DFT results

compound; space group; case; functional; remark; result; experimental value
hexagonal CoFe₂Ni; P6̄m2, #187; -; MEAM (force field); -; "Voigt–Reuss–Hill shear modulus 70.13 GPa; Young's modulus E in the Hill approximation 187.7 GPa; stiffness matrix element C11 291.4 GPa; stiffness matrix element C12 155.8 GPa; stiffness matrix element C13 127.1 GPa; stiffness matrix element C33 341.2 GPa"; -
trigonal AlAsBSb; P3m1, #156; -; GGA-PBE; -; "theoretical density 4.625 g/cm3; mean NN distance 2.254 Å; cell length a 3.859 Å; cell parameter along the c axis 6.527 Å; mean B-site bond distance (CN = 4) 2.295 Å"; -
monoclinic Fe₈O₁₇Sr₄V; C2, #5; -; PBE+U; -; "cell length a 10.76 Å; b-axis lattice constant 6.190 Å; cell parameter along the c axis 11.89 Å; lattice angle β of the conventional cell 98.70 degrees"; -
tetragonal AgAl₄Cu₁₁; P4̄m2, #115; -; EAM (force field); doubtful: it relaxed to a cell whose proportions differ from the given one's by over 8%; stiffness matrix element C44 47.53 GPa; -
tetragonal Ag₄Cl₃F; P4/mmm, #123; biaxial ε∥ = +1%, (110) plane; GGA-PBEsol; -; average volume per atom 19.0 Å³ per atom; -
Cu2ScAlO4; P-3m1; -; r2SCAN+rVV10; without LO-TO splitting; highest phonon wavenumber at q = 0 (without LO–TO splitting) 778 cm⁻¹; -
tetragonal Nb₂O₅; I4/mmm, #139; -; SevenNet-0 (machine-learned potential); -; average volume per atom 19.7 Å³ per atom; Nb2O5 (C2/c): volume = 11.91 Å³/atom (diffraction)
γ-BrCu; -; biaxial ε∥ = -1%, (111) plane; PET-MAD-S 1.6 (machine-learned potential); without LO-TO splitting; highest phonon wavenumber at q = 0 (without LO–TO splitting) 143 cm⁻¹; unstrained BrCu (F-43m): highest zone-centre phonon = 138 cm⁻¹ (single crystal, 80 K, Raman)
hexagonal Cu₃Ru; P6̄m2, #187; -; WC; -; calculated bandgap 0.00 eV; -
S₆Sn₂Ti; -; freestanding sheet, in-plane εxx = εyy = +2.25%; GGA-PBEsol; -; CBM depth below vacuum 6.00 eV; -
tetragonal Pd₃Pt₅; I4/mmm, #139; -; GGA-PBE; -; density of electronic states g(E) within roughly 0.2 eV on either side of the Fermi level 1.897 states/eV per atom; -
rhombohedral AlBiO₃; R3c, #161; -; GGA-PBE; doubtful: it includes the strain energy of another functional's geometry; enthalpy of formation -2.02 eV atom⁻¹; -
cubic Ir₄ScSr; F4̄3m, #216; -; SevenNet-l3i5 (machine-learned potential); without LO-TO splitting; highest phonon wavenumber at q = 0 (without LO–TO splitting) 184 cm⁻¹; -
fluorite-type CoSi₂; -; biaxial ε∥ = -1.6%, (001) plane; vdW-DF2; -; "density of electronic states g(E) within roughly 0.2 eV on either side of the Fermi level 0.388 states/eV per atom; mean carrier speed at the Fermi energy 6.792 10⁵ m/s; strain energy Es 3.005 meV atom⁻¹; mean in-plane stress σ∥ (positive = tensile) -2.381 GPa"; -
monoclinic ordered Si₀.₅Ge₀.₅; Cm, #8; -; HSE06@PBE; doubtful: the step to a band edge, which was taken from another method's bands, may not hold here; calculated minimum direct band gap 0.738 eV; -
W2Co3Ag; R-3m; -; optB88-vdW; -; magnetization M 0.49 μB/atom; -
hexagonal Al₃C₃In; P6̄m2, #187; under uniaxial strain of -1.5% in the [11̄00] direction; MACE-MPA-0 (machine-learned potential); -; average volume per atom 13.6 Å³ per atom; -
rhombohedral ordered Ga₀.₈Al₀.₂P; R3m, #160; applied [112̄0]–[11̄00] shear of +4.5%; vdW-DF-C09; -; "hole eff. mass (directional harmonic avg.) 0.225 mₑ; strain energy Es 6.973 meV atom⁻¹; shear stress 2.401 GPa"; -
rhombohedral AuCrO₂; R3̄m, #166; at 10 GPa; r2SCAN meta-GGA; -; magnetization M 0.75 μB/atom; -
cubic Cd₃S₄Sn; Pm3̄m, #221; -; PET-OMAD-S (machine-learned potential); -; enthalpy of formation -0.52 eV atom⁻¹; -
BiSSbTe₂; -; freestanding sheet; DFT-LDA; -; lowest optical-branch frequency at the BZ center (negative for an imaginary mode) 47.29 cm⁻¹; -
rhombohedral CrCuS₂; R3̄m, #166; under uniaxial strain of -1% in the [0001] direction; MACE-MPA-0 (machine-learned potential); -; "strain energy Es 1.275 meV atom⁻¹; stress along the uniaxial loading direction (positive for tension) -2.179 GPa"; -
β-Si3N4; P63/m; +4.5% uniaxial strain along [11-20]; GGA-PBE; doubtful; strain energy Es 20.92 meV atom⁻¹; -
orthorhombic FeMo₂; Fmmm, #69; under uniaxial strain of +1% in the [001] direction; GGA-PBE; -; "density of electronic states g(E) within roughly 0.2 eV on either side of the Fermi level 0.697 states/eV per atom; mean carrier speed at the Fermi energy 5.232 10⁵ m/s; spin polarisation in the vicinity of the Fermi level 6.54 %; largest single-site spin moment (m_max) 2.238 Bohr magnetons; strain energy Es 0.932 meV atom⁻¹; stress along the uniaxial loading direction (positive for tension) 2.364 GPa"; -
trigonal CGa₂S; P3m1, #156; -; DFT-LDA; without LO-TO splitting; highest phonon wavenumber at q = 0 (without LO–TO splitting) 642 cm⁻¹; -
tetragonal CSiTaTi; P4/mmm, #123; -; MACE-MPA-0 (machine-learned potential); -; "stiffness matrix element C44 65.70 GPa; Poisson's ratio (Hill) 0.261; polycrystalline longitudinal elastic wave velocity vl 6.108 km s⁻¹; speed of sound (shear waves, polycrystal) 3.473 km s⁻¹; elastic-constant Debye temperature TD 481.3 K"; -
orthorhombic NiSi; Pmmn, #59; under biaxial strain of +2.4% in the (100) plane, other dimensions fixed; PET-MAD-S 1.6 (machine-learned potential); without LO-TO splitting; highest phonon wavenumber at q = 0 (without LO–TO splitting) 379 cm⁻¹; NiSi (Pnma): highest zone-centre phonon = 398 cm⁻¹ (film, Raman scattering at room temperature)
monoclinic Pt₃Si₈Ti₅; Pm, #6; -; r2SCAN meta-GGA; -; "cell length a 6.147 Å; b-axis lattice constant 3.776 Å; cell parameter along the c axis 10.15 Å; theoretical density 7.401 g/cm3; mean NN distance 2.477 Å; lattice angle β of the conventional cell 91.56 degrees"; -
trigonal Al₂Te₃; P3̄m1, #164; under uniaxial strain of -1.2% in the [112̄0] direction; PBE+D3(BJ); -; "density of electronic states g(E) within roughly 0.2 eV on either side of the Fermi level 0.353 states/eV per atom; strain energy Es 0.910 meV atom⁻¹; stress along the uniaxial loading direction (positive for tension) -0.856 GPa"; -
TiNbN2; P-6m2; at 4 GPa; GGA-PBEsol; -; average volume per atom 9.8 Å³ per atom; -
FeCoNi2; Cm; +2% biaxial strain in the (001) plane; DFT-LDA; -; "distance from iron to the furthest atom in its first coordination sphere 2.510 Å; lattice strain Δd/d0 of the (001) planes -1.940 %"; -
1T-PdTe₂; -; under uniaxial strain of +1% in the [11̄00] direction; GGA-PBEsol; -; "cell length a 4.062 Å; cell parameter along the c axis 5.069 Å; theoretical density 8.350 g/cm3; mean NN distance 2.698 Å; shortest Pd–X distance (X in the first shell) 2.698 Å; distance from palladium to the furthest atom in its first coordination sphere 2.700 Å"; "unstrained PdTe2 (Cd(OH)2 (C6) type, P-3m1): density = 8.33 g/cm³ (single crystal, pycnometry); unstrained PdTe2 (Cd(OH)2 type, P-3m1): a = 4.037, c = 5.126 Å (293 K, X-ray powder diffraction)"